DFT results

TlCuHfS3 [Cmcm] | HSE06 | calculated energy band gap 1.79 eV
(100) AgZn₂AlSe₄ surface [I4̄2m], 14.4-Å-thick slab | HISS | calculated energy band gap 2.23 eV
(001) CsC₂N₅ surface [C2/c], 12.0-Å-thick slab | HSE12 | calculated energy band gap 6.10 eV
ZrTi2V2N5 [I4/mmm], (110) surface, 4.2 Å film | HSE06 | calculated energy band gap 0.00 eV
SrCo₂GeP [I4mm] | HLE17 | calculated energy band gap 0.00 eV
Sc₂Ru₄GaAl [P4/mmm] | r²SCAN | calculated energy band gap 0.00 eV
Si2GeSn [Ama2], (100) surface, 10.0 Å film, hydrogen-capped | sX-LDA | calculated energy band gap 0.99 eV
(010) double perovskite La₂ZnPtO₆ surface, 11.4-Å-thick slab | r²SCAN+D3(BJ) | calculated energy band gap 0.83 eV
(101̄1) Ti₄Mo₃ surface [R3̄m], 11.3-Å-thick slab | HSE06 | calculated energy band gap 0.00 eV
(001) IrSbAs surface [P2₁/c], 14.7-Å-thick slab | HISS | calculated energy band gap 0.00 eV; vs lab value: bulk IrSbAs (phase not stated): band gap = 0.4 eV (ceramic, thermal gap, approximate, from data up to 800 K, resistivity vs temperature)
ordered CoGa₀.₅Al₀.₅ [Fm3̄m] | HSE06 | calculated energy band gap 0.00 eV
PtGaGe [F-43m], (110) surface, 4.2 Å film | v2-sregTM | calculated energy band gap 0.00 eV
(010) Fe₂Pt₂Pd₅ surface [C2/m], 3.8-Å-thick slab | r²SCAN | calculated energy band gap 0.00 eV
(010) HgZn₂Te₃ surface [Cc], 19.8-Å-thick slab | r²SCAN-L | calculated energy band gap 1.14 eV
PtS2Cl2 [C2/m], sheet, 2 layers | LDA | calculated energy band gap 0.62 eV
Mg₂In₅Bi [Pbam] | BEEF-vdW | calculated energy band gap 0.00 eV
ordered Sr₀.₂₅Ca₀.₇₅Se [Imma] | HSE06 | calculated energy band gap 3.05 eV
Cs2Rh2NiS4 [Fmmm] | HSE06 (remark: doubtful) | calculated energy band gap 0.91 eV
AgIn₅Se₈ [P4̄2m] | GW (G0W0 from PBEsol) | calculated energy band gap 0.89 eV; vs lab value: band gap = 1.1 eV (polycrystal, UV-vis absorption edge)
(010) Ti₃Ru surface [Cmcm], 13.3-Å-thick slab | HSE12s | calculated energy band gap 0.00 eV
WVO4 [Pbcn], (010) surface, 16.6 Å film | WC (remark: not the ground state) | calculated energy band gap 0.00 eV
(001) SrHN surface [Pnma], 11.1-Å-thick slab | r²SCAN | calculated energy band gap 1.58 eV
InAlS₃ [C2/m], 2D sheet, layer number N = 1 | r²SCAN+D3(BJ)-ATM | calculated energy band gap 2.16 eV
TaNb₂ [I4/mmm] | HSE06 | calculated energy band gap 0.00 eV